{"compound": "C26H32N10NiS2", "space_group": "P-1", "method": "r2SCAN+rVV10", "volume [Å³/atom]": 9.9}
{"compound": "Hf3Co6Si2", "space_group": "Im-3m", "method": "DFT (r2SCAN)", "volume [Å³/atom]": 13.3}
{"compound": "Ti2Pd2Pt", "space_group": "Cmcm", "method": "DFT (r2SCAN)", "volume [Å³/atom]": 15.4}
{"compound": "PdAg4Au4", "space_group": "I4/mmm", "method": "DFT (r2SCAN)", "volume [Å³/atom]": 17.1}
{"compound": "Ca3GaGe3", "space_group": "Imm2", "method": "DFT (r2SCAN)", "volume [Å³/atom]": 23.8}
{"compound": "Y2MgZn6", "space_group": "P-3m1", "method": "DFT (r2SCAN)", "volume [Å³/atom]": 18.7}
{"compound": "C4H10CoKN2O7", "space_group": "P2/c", "method": "r2SCAN+U+rVV10", "volume [Å³/atom]": 9.5, "experimental value": "volume = 9.81 Å³/atom (173 K, diffraction)"}
{"compound": "MgHf2Nb3N6", "space_group": "C2/m", "method": "DFT (r2SCAN)", "volume [Å³/atom]": 10.9}
{"compound": "V3O2F5", "space_group": "Immm", "method": "r2SCAN+U", "volume [Å³/atom]": 15.7}
{"compound": "La3YBi3", "space_group": "P2_13", "method": "r2SCAN+rVV10", "volume [Å³/atom]": 33.1}
{"compound": "KSrCdBr5", "space_group": "C2/c", "method": "r2SCAN+rVV10", "volume [Å³/atom]": 36.9}
{"compound": "Sc2AlB2", "space_group": "Cmmm", "method": "DFT (r2SCAN)", "volume [Å³/atom]": 13.5}
{"compound": "GdPtSn", "space_group": "P-62m", "method": "DFT (r2SCAN)", "volume [Å³/atom]": 22.0}
{"compound": "CoIr2", "space_group": "Cmcm", "method": "DFT (r2SCAN)", "volume [Å³/atom]": 13.2}
{"compound": "PrSmNBr3", "space_group": "C2/m", "method": "r2SCAN+rVV10", "volume [Å³/atom]": 27.3}
{"compound": "TlPbVO5", "space_group": "C2/c", "method": "DFT (r2SCAN)", "volume [Å³/atom]": 15.0}
{"compound": "barium tetrathiophosphate", "space_group": "R-3m", "method": "r2SCAN+rVV10", "volume [Å³/atom]": 25.1}
{"compound": "NaMnZr2F11", "space_group": "C2/m", "method": "r2SCAN+U", "volume [Å³/atom]": 14.7, "experimental value": "volume = 14.37 Å³/atom (293 K, diffraction)"}
{"compound": "Zr3N2S", "space_group": "P6_3/mmc", "method": "DFT (r2SCAN)", "volume [Å³/atom]": 13.8}
{"compound": "Y2Au3Al5", "space_group": "Cmc21", "method": "DFT (r2SCAN)", "volume [Å³/atom]": 18.9}
{"compound": "Y3Pt12Sb", "space_group": "P4/mmm", "method": "DFT (r2SCAN)", "volume [Å³/atom]": 17.0}
{"compound": "Mg5AgSn4", "space_group": "P4/mmm", "method": "DFT (r2SCAN)", "volume [Å³/atom]": 22.4}
{"compound": "Ba2YMn3O7", "space_group": "Pmmm", "method": "r2SCAN+U", "volume [Å³/atom]": 13.9}
{"compound": "Nb2MnIr5", "space_group": "Amm2", "method": "DFT (r2SCAN)", "volume [Å³/atom]": 14.8}
{"compound": "Ba2CmReO6", "space_group": "Fm-3m", "method": "DFT (r2SCAN)", "volume [Å³/atom]": 15.4}
{"compound": "C15H12CuIN2O", "space_group": "P-1", "method": "r2SCAN+rVV10", "volume [Å³/atom]": 10.9}
{"compound": "GaSnBr5", "space_group": "Cc", "method": "r2SCAN+rVV10", "volume [Å³/atom]": 34.5}
{"compound": "CaFe2NpO6", "space_group": "P1", "method": "r2SCAN+U", "volume [Å³/atom]": 12.7}
{"compound": "AgCN4H4", "space_group": "P-1", "method": "r2SCAN+rVV10", "volume [Å³/atom]": 9.3, "experimental value": "volume = 10.33 Å³/atom (298 K, diffraction)"}
{"compound": "Ta2VIr", "space_group": "P4_2/mmc", "method": "DFT (r2SCAN)", "volume [Å³/atom]": 15.9}
{"compound": "shannonite (dilead oxide carbonate)", "method": "DFT (r2SCAN)", "volume [Å³/atom]": 16.1, "experimental value": "volume = 15.43 Å³/atom (diffraction)"}
{"compound": "Pd3Sn2", "space_group": "Ibam", "method": "DFT (r2SCAN)", "volume [Å³/atom]": 18.8}